When Cs2PtI6 (Fm-3m) is measured, the volume is 40.73 Å³/atom (diffraction). PBEsol predicts that vacancy-ordered double perovskite cesium platinum iodide has a volume of 39.9 Å³/atom.

PBE predicts that Co3Mn (space group P4/mmm) has a volume of 10.6 Å³/atom.

LDA gives GaSc6YN8 (space group Pm) a volume of 11.2 Å³/atom.

PBEsol predicts that ordered Ga0.25Al0.75P0.5As0.5 (space group Pm) (uniaxially strained by +0.8% along [001]) has a volume of 21.7 Å³/atom.

SevenNet-0 (machine-learned potential) gives PdRu (space group Pm-3m) a volume of 14.6 Å³/atom.

PBE predicts that Co7Si4 (space group P-6m2) (magnetic moments reversed on every other (11-20) plane) has a volume of 11.3 Å³/atom.

Experimentally, unstrained PtSe2 (P-3m1) has a volume of 20.18 Å³/atom (diffraction). PBE+D3(BJ) gives 1T-platinum diselenide (+1.5% (0001) biaxial strain) a volume of 20.0 Å³/atom.

PBEsol gives Re3VZrHf (space group P6_3mc) (+1.5% (0001) biaxial strain) a volume of 17.0 Å³/atom.

PBE+D3 predicts that Cd6S4TeSe (space group R3) has a volume of 27.3 Å³/atom.

PBEsol gives NbHf3O8 (space group Pm-3m) (+3% (001) biaxial strain) a volume of 10.9 Å³/atom.

PBE gives ordered TiTa0.5Nb0.5Ru2 (space group P4/mmm) (uniaxially strained by +1% along [110]) a volume of 15.3 Å³/atom.

LAK gives AgMo (space group Cmmm) a volume of 17.4 Å³/atom.

optB88-vdW gives SnCdZn2O4 (space group Pm) a volume of 13.9 Å³/atom.

rev-vdW-DF2 gives ordered Sn0.2Ge0.8S0.2Te0.8 (space group R3m) a volume of 27.1 Å³/atom.

Experimentally, TaTe2 (C2/m) has a volume of 26.32 Å³/atom (diffraction). PBE+D3(BJ) gives monoclinic tantalum ditelluride (space group C2/m) a volume of 25.2 Å³/atom.

PET-OMat-S (machine-learned potential) gives SnNiRhMn (space group F-43m) a volume of 14.8 Å³/atom.

PET-OMat-S (machine-learned potential) gives InScMn2O6 (space group P-3m1) (-2.4% biaxial strain in the (0001) plane) a volume of 11.6 Å³/atom.

Experiment gives AuMg (Pm-3m) at ambient pressure a volume of 17.48 Å³/atom (diffraction). EAM (force field) predicts that B2 AuMg (P = 10 GPa) has a volume of 17.6 Å³/atom.

PET-OMat-S (machine-learned potential) predicts that Cu3Ni4Co3 (space group P3m1) has a volume of 11.1 Å³/atom.

PET-OMat-S (machine-learned potential) predicts that ordered AuGaSe0.5Te1.5 (space group Pmm2) (P = 4.5 GPa) has a volume of 22.5 Å³/atom.

PBE predicts that NbVC2 (space group P-6m2) has a volume of 10.5 Å³/atom.

PET-OMat-S (machine-learned potential) predicts that MoNb (space group P2/m) has a volume of 17.0 Å³/atom.

PBEsol gives Bi2Pd4ZrCa (space group R-3m) (P = 2 GPa) a volume of 19.3 Å³/atom.

LDA gives MgSiSb2 (space group Pna2_1) a volume of 29.3 Å³/atom.

PBE gives SnInAu2Ni (space group P3m1) (P = 1.5 GPa) a volume of 20.2 Å³/atom.

PET-OMat-S (machine-learned potential) predicts that ordered MnSe0.5Te0.5 (space group Cm) (+2% (010) biaxial strain) has a volume of 29.5 Å³/atom.

PBEsol gives YIn2N3 (space group P-3m1) a volume of 13.1 Å³/atom.

When LaNbO4 (C2/c) at ambient pressure is measured, the volume is 13.95 Å³/atom (diffraction). PBEsol predicts that lanthanum niobate (LaNbO4) (space group I4_1/a) (P = 5 GPa) has a volume of 13.2 Å³/atom.

MACE-MPA-0+D3(BJ) (machine-learned potential) gives ordered Ga0.5Al0.5P (space group Cm) a volume of 20.3 Å³/atom.

In experiments on unstrained BaTiO3 (Pm-3m), the volume is 13.61 Å³/atom (diffraction). PBE gives cubic BaTiO3 (space group Pm-3m) (+2% uniaxial strain along [111]) a volume of 13.3 Å³/atom.

Experiment gives MoN (P63mc) a volume of 10.01 Å³/atom (diffraction). PBE predicts that MoN (space group P63/mmc) has a volume of 10.2 Å³/atom.

PBE gives TiNbSr2O6 (space group P4/mmm) (uniaxially strained by -1.6% along [001]) a volume of 12.7 Å³/atom.